We ran r2SCAN meta-GGA on RbInO2 [No. 122] and found that its volume is 19 Å³ per atom.
When Fe2CoGe [No. 63] is calculated with r2SCAN meta-GGA, the volume is 12 Å³ per atom.
When HgAl [No. 129] is calculated with r2SCAN meta-GGA, the volume is 20 Å³ per atom.
When Sc3Ni8Pt [No. 160] is calculated with r2SCAN meta-GGA, the volume is 13 Å³ per atom.
We ran r2SCAN meta-GGA on ReCoNi2 [No. 63] and found that its volume is 11 Å³ per atom.
We ran r2SCAN meta-GGA on BeSiP2 [Pna21] and found that its volume is 17 Å³ per atom.
When Ta4VSi3 [No. 140] is calculated with DFT (PBEsol), the volume is 15 Å³ per atom.
In the lab, ZrMo2 (Fd-3m) shows a volume of 18.20 Å³/atom (diffraction). When C15 ZrMo2 [No. 227] is calculated with r2SCAN meta-GGA, the volume is 18 Å³ per atom.
When Sr4CaSi2Sb [No. 140] is calculated with r2SCAN meta-GGA, the volume is 32 Å³ per atom.
When TiNbN2 [No. 12] is calculated with r2SCAN meta-GGA, the volume is 10 Å³ per atom.
We ran r2SCAN+rVV10 on Li2GeSe3 [No. 14] and found that its volume is 24 Å³ per atom.
When CsTi15AlSn4Bi4 [No. 38] is calculated with r2SCAN+rVV10, the volume is 22 Å³ per atom.
We ran r2SCAN meta-GGA on Ni7Pt25 [No. 166] and found that its volume is 15 Å³ per atom.
We ran r2SCAN+rVV10 on KNa2Th2Mg4P4N2Cl [No. 139] and found that its volume is 21 Å³ per atom.
When Cs3Li2GeAs3 [No. 12] is calculated with rev-vdW-DF2, the volume is 29 Å³ per atom.
Experimentally, Ti(NO3)4 (P21/c) has a volume of 13.18 Å³/atom (diffraction). When Ti(NO3)4 [No. 14] is calculated with r2SCAN+rVV10, the volume is 12 Å³ per atom.